strontium telluride in P63/mmc, hexagonal, +2.4% uniaxial strain along [11-20], other dimensions held by evGW0@r²SCAN -> calculated VBM–CBM gap 3.26 eV [lab value: unstrained SrTe (Fm-3m): smallest direct gap 3.6 eV (optical spectroscopy)]
AuNiTi4 in P4/mmm, tetragonal by HSE06 hybrid DFT -> density of states N(E) averaged over approximately E_F ± 0.2 eV 0.476 states/eV per atom
W2RuNi in Pmm2, +1% uniaxial strain along [001] by r²SCAN-L -> calculated VBM–CBM gap 0.00 eV
Ag2AuLu3Pd6 in C2/m, monoclinic by HSE06 hybrid DFT -> calculated VBM–CBM gap 0.00 eV
As2Se3 in P-3m1 by HSE06+D3 -> volume per atom 23.2 Å3/atom [lab value: As2Se3 (P21/c): volume 25.93 Å³/atom (diffraction)]
MgO2Sr in P3121, trigonal by r2SCAN meta-GGA -> lowest zone-center optical phonon frequency (negative if imaginary) 63.75 cm^-1, average high-frequency dielectric constant 3.128, long-wavelength index of refraction (isotropic average) 1.769, birefringence Δn (n_e − n_o) 0.010
NbNi2TiZn2 in P-3m1, trigonal, at 10 GPa by HSE06 hybrid DFT -> calculated VBM–CBM gap 0.00 eV
AlBS4Zn in I-4, tetragonal by HSE06+BSE -> refractive index at 589 nm including excitonic effects 2.482
O4SiSn in P2221, orthorhombic by AM05 -> effective mass of electrons 0.69 m_0
palladium, -0.75% biaxial strain in the (111) plane by GGA-PBEsol -> phonon-limited basal-plane resistivity at 300 K 7.537 uOhm cm, phonon contribution to the c-axis resistivity at 300 K 8.031 uOhm cm, λ_ep 0.327, electron mean free path λ (300 K) 7.873 nm [lab value: unstrained Pd (Fm-3m): resistivity 11 μΩ cm (bulk); unstrained Pd (fcc, Fm-3m): resistivity 10.2 μΩ cm (298 K)]
Au4H4S3Se in Cm, monoclinic by PET-OMat-S+D3(BJ) (machine-learned potential) -> bulk elastic modulus 22 GPa
CrSe4Te2W2 in P3m1, trigonal, -1.2% uniaxial strain along [0001] by r²SCAN+rVV10 (remark: not the ground state; doubtful) -> calculated VBM–CBM gap 0.73 eV
LaS2Y in P4/mmm, tetragonal by MACE-MPA-0 (machine-learned potential) -> lowest zone-center optical phonon frequency (negative if imaginary) 84.60 cm^-1
rhombohedral bismuth ferrite in R3c, rhombohedral, +2% biaxial strain in the (10-10) plane by HSE06 hybrid DFT -> calculated E_g^dir 3.670 eV, largest atomic spin magnetic moment 4.056 μ_B, E_strained − E_unstrained 3.245 meV atom⁻¹, mean in-plane stress σ_∥ (positive = tensile) 1.915 GPa [lab value: unstrained BiFeO3 (R3c): ordered moment 3.75 μB (for Fe)]
CsCuSi2 in P42/mmc by r2SCAN meta-GGA -> effective mass of electrons 0.29 m_0
Mg2Al2S3Te2 in P-3m1, -2.4% biaxial strain in the (0001) plane by HSE06+D3 -> volume per atom 23.0 Å3/atom
AlSi2Y2 in C2/m, monoclinic by GGA-PBEsol -> density of states N(E) averaged over approximately E_F ± 0.4 eV 0.475 states/eV per atom
Sc6Al2CN in Fm-3m, +1.2% uniaxial strain along [111] by rev-vdW-DF2 -> density of states N(E) averaged over approximately E_F ± 0.2 eV 0.343 states/eV per atom
HgZn5Se2Te4 in P3m1 by r2SCAN meta-GGA -> harmonic average of the effective mass of holes over crystal directions 0.237 m_0
InGa6P5As2 in R3m by GGA-PBEsol -> bulk elastic modulus 76 GPa
NbMoB2 in Pmc21 by r2SCAN meta-GGA -> bulk resistivity at room temperature 25.6 uOhm cm
O6Si2Ti in C2, monoclinic by r2SCAN meta-GGA (remark: doubtful: two programs disagree under PBEsol) -> mean coefficient of linear thermal expansion at T = 300 K 12.05 ppm/K
AgAl2C2Cl8CuO2 in P1, triclinic, -1.5% uniaxial strain along [010] by r2SCAN meta-GGA -> calculated VBM–CBM gap 3.92 eV
Hf2Mg2Zr in I4/mmm, tetragonal by PET-OMAD-S (machine-learned potential) -> enthalpy of formation 0.04 eV/atom